Formula & Space group & System & Functional & Remark & Result & expt. \\
\hline
rhombohedral CaSrNI & R-3m & - & GGA-PBEsol & without LO-TO splitting & highest optical phonon frequency at Γ 438 1/cm & - \\
eta-AuSn4 & Ccce & (010) surface, 17.6 Å film & GGA-PBEsol & - & vacuum work function 4.1 eV & - \\
orthorhombic IrCoNb$_2$ & Pmn2$_1$ & - & MACE-MPA-0 (machine-learned potential) & doubtful: it relaxed to a cell whose proportions differ from the given one's by over 8% & heat of formation -0.3 eV/atom & - \\
tetragonal AuMgBa$_2$ & P4/mmm & (110) face, d$_{slab}$ = 8.5 Å & HSE06 hybrid DFT & - & vacuum work function 2.4 eV & - \\
alpha-VSr$_2$O$_4$ & - & (001) face, d$_{slab}$ = 6.3 Å & GGA-PBEsol & - & calculated energy band gap 0.0 eV & VSr2O4 (I4/mmm): band gap 0.2 eV (film, optical conductivity) \\
GaAl4P2As3 & Imm2 & (100) surface, 4.0 Å film & r2SCAN meta-GGA & - & surface energy 0.7 J/m² & - \\
Rh4NiSi2 & R-3m & neutral Si-on-Ni antisite, 28-atom cell, from the pure elements & r2SCAN+rVV10 & - & formation enthalpy -1.8 eV & - \\
TiSe2O6 & R3 & - & r2SCAN0 & - & calculated width of the largest electronic gap close to E$_F$ 4.801 eV; calculated energy separation between the highest filled and lowest empty states 4.801 eV & - \\